Calculated properties

1. HfIn2Tl [I-4m2]: DFT-PBEsol elastic Debye temperature 223.7 K
2. cubic Ru<sub>2</sub>GaGe [Fm-3m, #225]: hybrid DFT (HSE06) calculated band gap 0.00 eV
3. hexagonal Mg<sub>3</sub>Pd<sub>2</sub>PtGa<sub>3</sub> [P-62m, #189]: DFT-PBEsol volume 16.3 Å³/atom
4. triclinic Sn<sub>2</sub>PbGe<sub>3</sub>Te<sub>6</sub> [P1, #1]: hybrid DFT (HSE06) formation energy -0.18 eV/atom
5. AlSb [F-43m], +2% uniaxial strain along [110], other dimensions held: DFT (r2SCAN) energy relative to the unstrained cell 3.757 meV/atom, uniaxial stress, positive in tension 1.996 GPa
6. InGa4AlSb6 [P3m1]: rev-vdW-DF2 formation energy -0.11 eV/atom
7. rhombohedral V<sub>4</sub>Ge<sub>3</sub>Sn [R3m, #160]: DFT-PBEsol lowest optical phonon at the zone centre (negative if imaginary) -27.06 cm⁻¹
8. CdSe [P3121]: Stillinger-Weber (force field) (remark: doubtful) volume 26.7 Å³/atom [measured: CdSe (P63mc): volume 28.05 Å³/atom (diffraction)]
9. orthorhombic CdSb<sub>2</sub> [Pna2<sub>1</sub>, #33]: M06-SX calculated band gap 1.26 eV
10. monoclinic PtNbSe<sub>4</sub> [P2/m, #10]: rVV10 volume 23.3 Å³/atom
11. hexagonal TaNb<sub>2</sub>AlB<sub>8</sub> [P6/mmm, #191]: AM05 calculated band gap 0.00 eV
12. L12 Pt<sub>3</sub>Ag, uniaxial strain ε = -0.8% along [001]: rVV10 (remark: without LO-TO splitting) highest zone-center phonon 190 cm-1